Within GW (G₀W₀@PBE), zinc-blende ZnS (F-43m) (+2% uniaxial strain along [111]) is found to have a theoretical band gap of 3.23 eV. As measured, unstrained ZnS (F-43m) has a band gap of 3.7 eV (295 K, optical transmission). Within r2SCAN, Pt2MnSe3 (No. 164) (cell parameters taken from Pt2HgSe3) is found to have a theoretical band gap of 0.00 eV. In4AlSb5 (No. 160) was studied in r2SCAN, where its theoretical band gap equals 0.32 eV. CaF2 (Fm-3m) (-1% biaxial strain in the (111) plane) was studied in GW (G₀W₀@PBE), where its theoretical band gap equals 10.99 eV. As measured, unstrained CaF2 (Fm-3m) has a band gap of 12.0 eV. KSbS2 (No. 166) was studied in HSE06@PBE, where its theoretical band gap equals 1.56 eV. When KSbS2 (C2/c) is measured, the band gap is 1.67 eV (polycrystal, 300 K, database entry flagged as not calculated). Li4BaN2 (No. 141) was studied in r2SCAN, where its theoretical band gap equals 1.12 eV. HfSiC2 (No. 160) was studied in PBEsol, where its theoretical band gap equals 1.18 eV. Sc12MnCoTe4 (No. 189) (+0.75% (0001) biaxial strain) was studied in PBEsol, where its theoretical band gap equals 0.00 eV. Within LDA, ThOSe (No. 129) is found to have a theoretical band gap of 0.53 eV. In the lab, it shows a band gap of 1.65 eV (single crystal, single-crystal optical absorption). Within PBEsol, zinc-blende AlN (under uniaxial strain of +2% in the [001] direction, other dimensions fixed) is found to have a theoretical band gap of 3.11 eV. Experimentally, unstrained AlN (zincblende, F-43m) has a band gap of 5.34 eV. Within LDA (VWN), TiPBr (No. 156) (-1% (0001) biaxial strain) is found to have a theoretical band gap of 0.95 eV. Within r2SCAN, Hf3Nb2WN6 (No. 65) (under 20 GPa pressure) is found to have a theoretical band gap of 0.00 eV. Within PBEsol+D3(BJ), In2SeS (No. 6) (ε_[100] = -2%, uniaxial) is found to have a theoretical band gap of 0.52 eV. Within PBEsol, TiPd2Ir (No. 225) is found to have a theoretical band gap of 0.00 eV. MgHgZnS3 (No. 156) was studied in GLLB-SC, where its theoretical band gap equals 2.12 eV. HfGeO4 (No. 115) was studied in HSE06, where its theoretical band gap equals 2.45 eV.